DFT results

| compound | symmetry | system | method | result | measured |
|---|---|---|---|---|---|
| AuCu3-type LaSn₃ | - | - | SCAN | E_form -0.63 eV/atom | formation enthalpy -242.8 kJ/mol (powder, direct calorimetry) |
| defect chalcopyrite ZnGa2Te4 | I-4 | - | DFT-PBEsol | V/N 29.6 A^3/atom | - |
| NbC | #225 | on the lattice of VC | DFT-r2SCAN | density of states within about 0.2 eV of the Fermi energy 0.275 states/eV per atom; avg. Fermi velocity v_F 9.994 10⁵ m/s | - |
| MoV₂ | #227 | - | DFT-PBEsol | Drude plasma energy ħω_p averaged over directions 4.395 eV; orientation-averaged ρλ product 11.74 10⁻¹⁶ Ω m²; ν (Hill average) 0.342; v_L (polycrystal) 6.538 km s⁻¹; shear sound speed (polycrystalline) 3.203 km s⁻¹; Debye temperature from elastic wave velocities 445.8 K | - |
| β-cristobalite SiO₂ | #122 | -4.5% biaxial strain in the (110) plane, other dimensions held | DFT-PBEsol | theoretical bandgap 6.15 eV | unstrained SiO2 (phase not stated): band gap 9.0 eV (indirect) |
| Heusler TiNi₂Sn | - | - | DFT-PBEsol | second-order elastic constant C44 78.85 GPa; ν (Hill average) 0.390 | - |
| Sr₃Ga₃Si₂GeH₃ | #146 | - | DFT (LDA) | ΔH_mix relative to SrGaGeH (P3m1) and SrGaSiH (P3m1) 0.101 meV/atom | - |
| wurtzite InN | P63mc | -0.5% uniaxial strain along [0001] | DFT-PBEsol | Voigt–Reuss–Hill shear modulus 53.57 GPa; Young's modulus E in the Hill approximation 142.0 GPa; second-order elastic constant C11 214.6 GPa; second-order elastic constant C12 107.2 GPa; second-order elastic constant C13 90.01 GPa; second-order elastic constant C33 217.9 GPa | InN (P63mc): C11 225 GPa (film, grazing-incidence inelastic x-ray scattering), C13 108 GPa (film, grazing-incidence inelastic x-ray scattering), C33 265 GPa (film, grazing-incidence inelastic x-ray scattering); unstrained InN (wurtzite, P63mc): C12 104 GPa (300 K) |
| Sc2GaN3 | I4/mmm | - | DFT-PBEsol | hole conductivity effective mass (directional harmonic mean) 0.342 m₀; Voigt–Reuss–Hill shear modulus 145.7 GPa; Young's modulus E in the Hill approximation 355.2 GPa; second-order elastic constant C11 421.6 GPa; second-order elastic constant C12 69.43 GPa | - |
| zinc-blende CdS | F-43m | - | PET-OMAD-S (machine-learned potential) | ν (Hill average) 0.374; v_L (polycrystal) 4.114 km s⁻¹; shear sound speed (polycrystalline) 1.846 km s⁻¹; Debye temperature from elastic wave velocities 212.7 K | CdS (P63mc): longitudinal speed of sound 4.5 km/s (single crystal, 300 K, piezoelectrically active mode), transverse speed of sound 1.79 km/s; CdS (hexagonal, P63mc): Poisson's ratio 0.38 (polycrystal, 293 K); CdS (wurtzite, P63mc): Debye temperature 219 K (0 K) |
| BaHgO2 | R-3m | -1.5% biaxial strain in the (0001) plane | GW (G₀W₀@PBE) | theoretical min. direct gap 4.465 eV | - |
| 3C-SiC | - | +2% uniaxial strain along [110] | DFT-PBEsol | V/N 10.5 A^3/atom | unstrained SiC (F-43m): volume 10.35 Å³/atom (diffraction) |